Computed values

PBEsol run on trigonal PtPdNi2Si2 in P3m1 (remark: without LO-TO splitting) finished: highest phonon wavenumber at q = 0 (without LO–TO splitting) = 385 1/cm
r2SCAN run on RbLiBr2 in Immm, +1.5% uniaxial strain along [100], other dimensions held (remark: without LO-TO splitting) finished: highest phonon wavenumber at q = 0 (without LO–TO splitting) = 364 1/cm
PET-OMat-S (machine-learned potential) run on hexagonal Co2Ge in P63/mmc (remark: without LO-TO splitting) finished: highest phonon wavenumber at q = 0 (without LO–TO splitting) = 303 1/cm
r2SCAN run on tetragonal Ga6P2As3Sb in P-4m2, +3% biaxial strain in the (001) plane, other dimensions held (remark: without LO-TO splitting) finished: highest phonon wavenumber at q = 0 (without LO–TO splitting) = 336 1/cm
PBEsol run on monoclinic BaPd2Sn2 in C2/m, +1.6% uniaxial strain along [100] (remark: without LO-TO splitting) finished: highest phonon wavenumber at q = 0 (without LO–TO splitting) = 186 1/cm
PBEsol run on monoclinic ordered In0.25Al0.75P0.5As0.5 in Cm (remark: without LO-TO splitting) finished: highest phonon wavenumber at q = 0 (without LO–TO splitting) = 421 1/cm
PET-OMat-S (machine-learned potential) run on Cd2Zn6S5Se3 in P3m1 (remark: without LO-TO splitting) finished: highest phonon wavenumber at q = 0 (without LO–TO splitting) = 319 1/cm
rVV10 run on trigonal ZrSnPt3Se10 in P3m1, at 1.5 GPa (remark: without LO-TO splitting) finished: highest phonon wavenumber at q = 0 (without LO–TO splitting) = 244 1/cm
PET-OMat-S (machine-learned potential) run on rhombohedral ordered Sn0.2Ge0.8 in R3m, +0.8% uniaxial strain along [0001] (remark: without LO-TO splitting) finished: highest phonon wavenumber at q = 0 (without LO–TO splitting) = 262 1/cm
PBEsol run on tetragonal BeZn3O4 in I-42m, at 5 GPa (remark: without LO-TO splitting) finished: highest phonon wavenumber at q = 0 (without LO–TO splitting) = 709 1/cm
PBEsol run on trigonal ZrMoNbN3 in P3m1 (remark: without LO-TO splitting) finished: highest phonon wavenumber at q = 0 (without LO–TO splitting) = 571 1/cm
MACE-MPA-0 (machine-learned potential) run on tetragonal La4Pd3O8 in I4/mmm (remark: without LO-TO splitting) finished: highest phonon wavenumber at q = 0 (without LO–TO splitting) = 546 1/cm
rev-vdW-DF2 run on trigonal Sn2PtSe6 in P-31m (remark: without LO-TO splitting) finished: highest phonon wavenumber at q = 0 (without LO–TO splitting) = 227 1/cm
HISS run on cubic LuCu4In in F-43m (remark: without LO-TO splitting) finished: highest phonon wavenumber at q = 0 (without LO–TO splitting) = 272 1/cm
r²SCAN+D3(BJ)-ATM run on rhombohedral Ca2CdSO6 in R-3 (remark: without LO-TO splitting) finished: highest phonon wavenumber at q = 0 (without LO–TO splitting) = 772 1/cm
PET-OMAD-S (machine-learned potential) run on Y2ScRh3Ni3In3 in Imm2, +1% biaxial strain in the (010) plane, other dimensions held (remark: without LO-TO splitting) finished: highest phonon wavenumber at q = 0 (without LO–TO splitting) = 228 1/cm
r2SCAN run on monoclinic ordered GaP0.625Sb0.375 in Pm (remark: without LO-TO splitting) finished: highest phonon wavenumber at q = 0 (without LO–TO splitting) = 372 1/cm
SevenNet-0 (machine-learned potential) run on trigonal ordered Sn0.25Si1.25Ge0.5C in P3m1 (remark: without LO-TO splitting) finished: highest phonon wavenumber at q = 0 (without LO–TO splitting) = 821 1/cm
r2SCAN run on tetragonal ordered Sc0.75In0.25N in I4/mmm, at 3 GPa (remark: without LO-TO splitting) finished: highest phonon wavenumber at q = 0 (without LO–TO splitting) = 540 1/cm
r²SCAN+rVV10 run on trigonal Hf2SnPtS8 in P3m1 (remark: without LO-TO splitting) finished: highest phonon wavenumber at q = 0 (without LO–TO splitting) = 367 1/cm
r2SCAN run on tetragonal MgCd2S2Se in I-4m2 (remark: without LO-TO splitting) finished: highest phonon wavenumber at q = 0 (without LO–TO splitting) = 337 1/cm
LDA run on Ga4PAsSb2 in P-4m2, on the lattice of In4PAsSb2 (remark: without LO-TO splitting) finished: highest phonon wavenumber at q = 0 (without LO–TO splitting) = 261 1/cm
rVV10 run on GeBi4Te7 in P-3m1, +1.5% shear strain between [1-100] and [0001] (remark: without LO-TO splitting) finished: highest phonon wavenumber at q = 0 (without LO–TO splitting) = 139 1/cm
PBEsol run on PtBiS in P213 (remark: without LO-TO splitting) finished: highest phonon wavenumber at q = 0 (without LO–TO splitting) = 263 1/cm
HSE06 run on rhombohedral ordered Ge0.3Si0.7 in R3m, +0.75% biaxial strain in the (0001) plane (remark: without LO-TO splitting) finished: highest phonon wavenumber at q = 0 (without LO–TO splitting) = 506 1/cm; vs experimental value: Ge0.3Si0.7 (alloy, Fd-3m): highest zone-centre phonon = 499 cm⁻¹ (film, Raman)
r2SCAN run on orthorhombic V2NiSi2 in Immm, on the lattice of Nb2NiSi2 (remark: without LO-TO splitting) finished: highest phonon wavenumber at q = 0 (without LO–TO splitting) = 467 1/cm
r2SCAN run on rhombohedral NaZnSH in R-3m (remark: without LO-TO splitting) finished: highest phonon wavenumber at q = 0 (without LO–TO splitting) = 1666 1/cm
WC run on RhIn2 in Fm-3m (remark: without LO-TO splitting) finished: highest phonon wavenumber at q = 0 (without LO–TO splitting) = 167 1/cm
PET-MAD-S 1.6 (machine-learned potential) run on CaPtN in P4/mmm (remark: without LO-TO splitting) finished: highest phonon wavenumber at q = 0 (without LO–TO splitting) = 829 1/cm
r2SCAN run on orthorhombic TiMo2 in Cmmm (remark: without LO-TO splitting) finished: highest phonon wavenumber at q = 0 (without LO–TO splitting) = 278 1/cm
r2SCAN run on rhombohedral Cu2Te2Se in R-3m (remark: without LO-TO splitting) finished: highest phonon wavenumber at q = 0 (without LO–TO splitting) = 147 1/cm
PBEsol run on orthorhombic ordered Mg0.75Hg0.25Se in Cmmm (remark: without LO-TO splitting) finished: highest phonon wavenumber at q = 0 (without LO–TO splitting) = 295 1/cm